Computed values

Ag₃AuSe₂ in R3̄m, #166 | MS1 | formation energy 0.02 eV/atom; vs observed: Ag3AuSe2 (I4132): formation enthalpy -77 kJ/mol, or -0.133 eV per atom (at 298 K, by galvanic cell measurements)
Y3FeSb in Pm-3m | optB88-vdW | mean atomic volume 26.2 A^3/atom